Calculated properties

According to SevenNet-0 (machine-learned potential), monoclinic Sc<sub>3</sub>Al<sub>2</sub>InN<sub>6</sub> (Cm, #8) has a bulk modulus K of 216 GPa.

According to PET-MAD-S 1.6 (machine-learned potential), orthorhombic NiGe has an average volume per atom of 13 Å³/atom. As measured, it has a volume of 13.40 Å³/atom (diffraction).

At the PBEsol level, a (001) slab of tetragonal scheelite BiVO<sub>4</sub> (slab thickness = 11.6 Å) shows an ionization energy of 7.2 eV.

According to r²SCAN, monoclinic Pt<sub>4</sub>SiGe<sub>3</sub> (Pm, #6) has a cell length a of 5.746 Å, a cell length b of 3.675 Å, a lattice parameter c of 6.103 Å and an angle between the a and c axes of the conventional cell of 90.16 °.

According to LDA, hexagonal CaCoAuAl<sub>9</sub> (P-6m2, #187) has an electronic DOS in a window of about ±0.4 eV centered on the Fermi energy of 0.348 states/eV per atom.

According to LDA, a (010) slab of monoclinic Ge<sub>5</sub>STe<sub>4</sub> (Cm, #8) (slab thickness = 4.2 Å) (remark: doubtful: it includes the strain energy of another functional's geometry) has a surface formation energy of 0.4 J m⁻².

At the PBEsol level, a film with its surfaces parallel to the (111) planes of Ag (about 12 Å thick, with aluminum in place of the outermost silver) shows an average nearest-neighbor distance ⟨d<sub>NN</sub>⟩ of 2.812 Å, a z<sub>max</sub> − z<sub>min</sub> of the atomic positions of 9.270 Å and a first-neighbor distance from a substitutional site to the film's host atoms of 2.799 Å.

According to EAM (force field), L12 AlCo<sub>3</sub> has a G<sub>H</sub> of 165.5 GPa, a Young's modulus E in the Hill approximation of 389.4 GPa, a ΔE<sub>mix</sub> vs. Fm-3m Al and Fm-3m Co of -305.5 meV per atom, a ν<sub>VRH</sub> of 0.177, an isotropic aggregate V<sub>P</sub> of 6.986 km s⁻¹ and an isotropic aggregate V<sub>S</sub> of 4.377 km s⁻¹.

According to vdW-DF, Cl replacing Se (Cl<sub>Se</sub>) (next to 3 Nb) in hexagonal MoNbSe<sub>4</sub> (P-6m2, #187) (doped with 25% chlorine) (remark: doubtful: the average over energy may be far from the value at the Fermi level itself, and can even change the other way) has an electronic DOS in a window of about ±0.4 eV centered on the Fermi energy of 0.041 states/eV per atom.

At the PBEsol level, Zn replacing Ga (Zn<sub>Ga</sub>) in cubic Li<sub>2</sub>IrGa (F-43m, #216) (1/8 substitution) shows an electronic DOS in a window of about ±0.4 eV centered on the Fermi energy of 0.281 states/eV per atom.

According to PW91, a (100) slab of monoclinic AlNO<sub>4</sub> (P2<sub>1</sub>, #4) (slab thickness = 11.6 Å) (remark: doubtful: it includes the strain energy of another functional's geometry) has a surface formation energy of -0.6 J m⁻².

At the HSE06@PBE level, monoclinic W<sub>2</sub>S<sub>3</sub>Se (Pm, #6) shows a calculated direct gap E<sub>g</sub>,dir of 2.028 eV.

At the PBEsol level, a (11-20) slab of trigonal Ga<sub>2</sub>CO (P3m1, #156) (slab thickness = 5.0 Å) (remark: doubtful) shows an electronic DOS in a window of about ±0.2 eV centered on the Fermi energy of 0.154 states/eV per atom.

According to HSE06@PBE, a sheet of MoSeTe (P-3m1) (2 layers) has an ionization energy of 5.6 eV.

At the r2SCAN+D3(BJ) level, rhombohedral Ga<sub>2</sub>GeTe (R3m, #160) (remark: doubtful: it includes the strain energy of another functional's geometry) shows an E<sub>f</sub> of -0.2 eV/atom.

According to PBEsol, a neutral P vacancy in Al4PAsSb2 (P1) (32-atom cell) has a calculated E<sub>gap</sub> (HOMO-LUMO) of 0.000 eV.